[DFT-HSE06] double perovskite Sr2MgWO6 [I4/m, #87]: computed smallest direct band-gap energy E_g,dir = 4.58 eV, ρ_calc = 6.45 g/cm3, formation energy ΔE_cp relative to the most competing phases = -46 meV per atom; vs measured: band gap = 3.6 eV (powder, diffuse reflectance)
[r2SCAN+rVV10] ScSbTe3 [R3m, #160]: minimum optical phonon frequency at q = 0 = 46 cm-1, maximum phonon frequency ω_max at Γ (with NAC) = 248 cm-1, average frequency ω_avg of the polar lattice vibrations = 66 cm-1
[DFT-r2SCAN] (21-31)-oriented Sc6VO12 surface [R-3, #148]: IP = 6.46 eV
[r2SCAN0] double perovskite Ba2LuSbO6: computed smallest direct band-gap energy E_g,dir = 6.99 eV, ρ_calc = 7.69 g/cm3, formation energy ΔE_cp relative to the most competing phases = -125 meV per atom
[r2SCAN+rVV10] HgCdTe2 [R3m]: incompressibility = 43 GPa
[DFT-r2SCAN] Sc3Pt2In3 [P-62m, #189]: E_f = -0.96 eV atom⁻¹
[Boltzmann equation in r2SCAN+rVV10] BaAu2SnS4 [I222, #23]: fraction of the phonon thermal conductivity carried by interband tunneling at room temperature (r2SCAN BTE) = 6.69 %, highest-to-lowest directional ratio of lattice thermal conductivity κ_l at room temperature obtained by solving the BTE with r2SCAN force constants = 2.60, lowest directional κ_L at room temperature (r2SCAN, phonon BTE) = 0.65 W/(m·K), average phonon broadening relative to mode frequency at room temperature from the BTE with the r2SCAN functional = 2.88 %, lattice thermal conductivity (κ_xx + κ_yy + κ_zz)/3 at room temperature (r2SCAN, BTE) = 1.21 W/(m·K)
[r2SCAN+rVV10] InSnBi [I4mm, #107]: E_f = 0.13 eV atom⁻¹
[DFT-r2SCAN] ScPtIn [P-62m, #189]: ρ_ph(300 K) along the best-conducting direction (r2SCAN) = 31.76 μΩ·cm, ratio of the largest to the smallest principal resistivity calculated with r2SCAN = 2.26, ρ_ph(77 K) from Ziman's formula with r2SCAN = 9.53 μΩ·cm, temperature coefficient of the phonon-limited resistivity at room temperature in r2SCAN = 0.352 % per K, r2SCAN Drude scattering time τ at room temperature = 6.8 fs, r2SCAN plasma frequency = 3.77 eV
[DFT-HSE06] BiBO3 [P21/c]: static relative permittivity = 14.7
[PBEsol, Reuss's bound at 300 K] Fe7Co [Im-3m, #229]: bulk modulus in the Reuss approximation at room temperature calculated with the PBEsol functional = 205.0 GPa
[DFT-r2SCAN] Cu3In2GaSe6 [C2, #5]: ρ_calc = 5.65 g/cm3, formation energy ΔE_cp relative to the most competing phases = 4 meV per atom, cohesive energy per atom = 3.43 eV atom⁻¹
[DFT-r2SCAN] YMg2In3 [Pmmm], (110) surface: work function Φ = 3.74 eV
[PBEsol+DMFT at 600 K] Ca2HoBiMn4O12 [Pm]: relative change in ρ at one-tenth of the assumed scattering rate = 8 %, κ_el (DMFT, PM phase, T = 600 K) = 2.3 W/(m·K), paramagnetic-state power factor at 600 K from dynamical mean-field theory = 0.5 μW/(cm K²)
[DFT-r2SCAN] (0001)-oriented La2Co2Br surface [P-6m2, #187]: surface energy σ = 0.39 J m-2
[DFT-r2SCAN] CrWO4 [Cmmm, #65]: ρ_calc = 7.92 g/cm3, formation energy ΔE_cp relative to the most competing phases = 42 meV per atom, cohesive energy per atom = 6.11 eV atom⁻¹
[DFT-r2SCAN] MgCo2 [Fd-3m, #227]: G-modulus = 63 GPa, Young's modulus E = 161 GPa
[HSE06+D3] In2SnTe [I-42d, #122]: E_f = -0.13 eV atom⁻¹
[DFT-PBEsol] (110)-oriented Heusler ErCu2In surface: surface energy σ = 1.44 J m-2
[DFT-r2SCAN] CaAlGe2 [P-3m1]: volume per atom = 22.0 Å³/atom
[Boltzmann equation in r2SCAN] pyrochlore Dy2Sn2O7, temperature: 300: lattice thermal conductivity (κ_xx + κ_yy + κ_zz)/3 at room temperature (r2SCAN, BTE) = 3.41 W/(m·K), lattice thermal conductivity along the least conductive direction at room temperature (r2SCAN) = 3.41 W/(m·K), highest-to-lowest directional ratio of lattice thermal conductivity κ_l at room temperature obtained by solving the BTE with r2SCAN force constants = 1.00, average phonon broadening relative to mode frequency at room temperature from the BTE with the r2SCAN functional = 3.68 %, fraction of the phonon thermal conductivity carried by interband tunneling at room temperature (r2SCAN BTE) = 14.72 %
[G₀W₀@r2SCAN, with spin-orbit coupling where it matters, at 300 K] Mg5SeS4 [I4/mmm, #139]: conduction-band density of states mass from G₀W₀ = 0.67 m_0
[DFT-r2SCAN] Hf2TiO6 [P4_2/mnm, #136]: aa component of the lattice thermal conductivity tensor at room temperature (BTE with r2SCAN force constants) = 7.02 W/(m·K), κ_lat,b (300 K, BTE, r2SCAN) = 7.02 W/(m·K), c-axis lattice thermal conductivity at room temperature from the Boltzmann transport equation with r2SCAN = 8.26 W/(m·K), phonon mean free path at 50% cumulative lattice thermal conductivity at room temperature (BTE, r2SCAN) = 19.7 nm, r2SCAN-BTE orientationally averaged lattice thermal conductivity at room temperature in the isotopically pure limit = 7.48 W/(m·K), proportion of heat-carrying phonon scattering due to four-phonon interactions in an r2SCAN BTE calculation at room temperature = 11.4 %
[DFT-r2SCAN] SrAl2S4 [Cccm, #66]: r2SCAN Boltzmann-transport lattice thermal conductivity κ_l along the best-conducting direction at room temperature = 8.28 W/(m·K)